Computed values

PET-MAD-S 1.6 (machine-learned potential) run on ordered Cd0.5Zn0.5Te (space group R3m), +2.25% shear strain between [1-100] and [0001] finished: elastic strain energy = 0.706 meV/atom, shear component of the stress tensor = 0.322 GPa
DFT (PBEsol) run on Co2IrNb (space group P4/mmm) finished: lowest zone-centre optic mode frequency (negative when imaginary) = 150.5 cm-1, e-ph resistivity at 300 K (I ∥ ab) = 12.99 μΩ-cm, phonon-limited electrical resistivity ρ_c at 300 K = 10.36 μΩ-cm, electron-phonon interaction constant lambda = 0.244, mean free path l_e of conduction electrons at 300 K = 9.834 nm
DFT (PBEsol) run on full-Heusler AlCo2Mn, -1.2% biaxial strain in the (111) plane finished: lowest zone-centre optic mode frequency (negative when imaginary) = 249.2 cm-1
EAM (force field) run on Cu2Pt3Ni3Co4 (space group I4/mmm) finished: bulk modulus K = 189 GPa
PET-OMAD-S (machine-learned potential) run on gallium orthovanadate (space group Cmcm) finished: Debye temperature Θ_D from the average sound velocity = 527.4 K
DFT (r2SCAN) run on SnInAg (space group R-3m) finished: mean atomic volume = 25 Å3/atom
DFT (r2SCAN) run on Ga5P2As2Sb (space group R3m), +0.5% biaxial strain in the (10-10) plane (remark: without LO-TO splitting) finished: highest Γ-point phonon frequency = 364 cm-1
MACE-MPA-0 (machine-learned potential) run on SnAl2CaO6 (space group R3) finished: mean atomic volume = 11 Å3/atom
SevenNet-0 (machine-learned potential) run on MnFe2Hf3Sb6 (space group P-31m) (remark: doubtful: it relaxed to a cell whose proportions differ from the given one's by over 8%) finished: bulk modulus K = 40 GPa
DFT (PBEsol) run on Ru3Ta2Zr (space group P4/mmm) finished: E_form = -0.4 eV atom⁻¹
DFT (r2SCAN) run on zincblende gallium monoarsenide, +2.4% uniaxial strain along [111] finished: mean atomic volume = 23 Å3/atom [measured: unstrained GaAs (F-43m): volume 22.59 Å³/atom (diffraction)]
DFT (r2SCAN) run on KRbMg3GeP4 (space group P2) (remark: doubtful) finished: harmonic mean of the directional hole effective masses = 0.893 m_e
DFT (PBEsol) run on BaZn3Si (space group I4mm) finished: electron-phonon resistivity at 300 K = 25 μΩ-cm
WC run on ordered Ta0.5Nb0.5Pd2 (space group C2/m) finished: electronic DOS in a window of about ±0.4 eV centered on the Fermi energy = 0.629 states/eV per atom
DFT (PBEsol) run on ordered SnSe0.5S1.5 (space group R-3m), +1.2% biaxial strain in the (0001) plane finished: lowest zone-centre optic mode frequency (negative when imaginary) = 52.87 cm-1
hybrid DFT (HSE06) run on ZnRuNa2C6N6 (space group Fm-3m) finished: computed direct band gap = 4.212 eV